formula; symmetry; case; observed; functional; result
Sr2HfTiO6; P4/mmm; +3% biaxial strain in the (001) plane; -; GGA-PBEsol; "lattice constant a 5.813 Å; lattice parameter c 3.970 Å; calculated density 6.160 g/cm^3; mean NN distance 2.166 Å; shortest Sr–neighbor distance in the first coordination shell 2.858 Å; distance from Sr to its farthest first-shell neighbor 2.906 Å"
WTiTe8; P422; -; -; GGA-PBEsol; "lattice constant a 6.447 Å; lattice parameter c 6.738 Å; calculated density 7.427 g/cm^3; mean NN distance 2.816 Å"
NbTa2N3; Imm2; +2.4% [001] uniaxial strain; -; GGA-PBEsol; "lattice constant a 2.909 Å; length of lattice vector b 17.15 Å; lattice parameter c 5.195 Å; calculated density 12.73 g/cm^3; mean NN distance 2.216 Å; shortest Nb–neighbor distance in the first coordination shell 2.220 Å"
β-Ta; P42/mnm; -; a = 10.194, c = 5.313 Å (tetragonal beta-uranium type, X-ray diffraction), density 16.326 g/cm³ (β); GGA-PBE; "lattice constant a 10.24 Å; lattice parameter c 5.337 Å; calculated density 16.09 g/cm^3; mean NN distance 2.735 Å; shortest Ta–neighbor distance in the first coordination shell 2.662 Å; distance from Ta to its farthest first-shell neighbor 3.375 Å"
AlNaSi; P4/nmm; -; a = 4.122, c = 7.363 Å (anti-PbFCl type, single crystal, single-crystal XRD); GGA-PBEsol; "lattice constant a 4.103 Å; lattice parameter c 7.296 Å; calculated density 2.110 g/cm^3; mean NN distance 2.744 Å; shortest Na–neighbor distance in the first coordination shell 3.110 Å; distance from Na to its farthest first-shell neighbor 3.520 Å"
cubic monostrontium ruthenate; Pm-3m; -; SrRuO3 (orthorhombic, Pnma): density 6.484 g/cm³; r²SCAN; "lattice constant a 3.947 Å; calculated density 6.394 g/cm^3; mean NN distance 2.137 Å"
corundum-type titanium sesquioxide; -; +0.5% [0001] uniaxial strain; "unstrained Ti2O3 (corundum type, R-3c): density 4.59 g/cm³ (298 K); unstrained Ti2O3 (corundum, R-3c): a = 5.155, c = 13.61 Å"; GGA-PBEsol; "lattice constant a 5.036 Å; lattice parameter c 13.96 Å; calculated density 4.671 g/cm^3; mean NN distance 2.001 Å; shortest O–neighbor distance in the first coordination shell 2.001 Å; distance from O to its farthest first-shell neighbor 2.058 Å"
HfZrCl6; P312; at 1.5 GPa; -; PBE+D3(BJ); "lattice constant a 5.970 Å; lattice parameter c 5.844 Å; calculated density 4.441 g/cm^3; mean NN distance 2.496 Å; shortest Cl–neighbor distance in the first coordination shell 2.491 Å; distance from Cl to its farthest first-shell neighbor 2.531 Å"
ZrAl2BaO6; P4/mmm; -; -; GGA-PBE; "lattice constant a 3.783 Å; lattice parameter c 7.543 Å; calculated density 5.824 g/cm^3; mean NN distance 2.018 Å"
ZrFe2Si2; I4/mmm; +1.2% equibiaxial strain in (001); -; GGA-PBEsol; "lattice constant a 3.853 Å; lattice parameter c 9.200 Å; calculated density 6.300 g/cm^3; mean NN distance 2.375 Å; shortest Fe–neighbor distance in the first coordination shell 2.226 Å; distance from Fe to its farthest first-shell neighbor 2.226 Å"
AlTl3; P-6m2; external pressure of 1 GPa; -; GGA-PBE; "lattice constant a 3.396 Å; lattice parameter c 10.89 Å; calculated density 9.767 g/cm^3; mean NN distance 3.183 Å; shortest Tl–neighbor distance in the first coordination shell 3.112 Å; distance from Tl to its farthest first-shell neighbor 3.610 Å"
InPt2YSb; P4/nmm; -; -; GGA-PBEsol; "lattice constant a 4.730 Å; calculated density 10.80 g/cm^3; mean NN distance 2.735 Å"